Calculated properties

CsTlF4 (P21/c, no. 14)
functional: r2SCAN+rVV10
computed energy gap: 3.27 eV

3R-CuAlO2
functional: HSE06
computed minimum vertical gap between the valence and conduction bands: 4.00 eV
crystallographic density D_x: 5.11 g/cm³
energy relative to competing phases: -35 meV/atom
measured: density 5.06 g/cm³ (delafossite)

Ag2F5 (C2/m)
functional: r2SCANh
computed energy gap: 1.42 eV

orthorhombic LaTaO4
functional: r2SCAN+rVV10
mean atomic volume: 13.5 Å³/atom
measured: volume 13.63 Å³/atom (diffraction)

GdPt2Cd5 (Immm, no. 71)
functional: the Hubbard-I limit (on PBEsol, with multiplets scaled to measurement)
f-ion valence in the Hubbard-I approximation: 3
VB → f electron transfer energy in the Hubbard-I limit: 4.4 eV

Cs3Ni2O5 (Cm, no. 8)
functional: r2SCAN+rVV10
crystallographic density D_x: 4.27 g/cm³
cohesive energy: 3.86 eV per atom

InOBr (Pmmn, no. 59)
functional: vdW-DF3-opt2
magnetic moment: 0.00 μB/atom

Eu3Sn (Pm-3m, no. 221)
functional: r2SCAN
G-modulus: 23.8 GPa
Young's modulus (Y): 57 GPa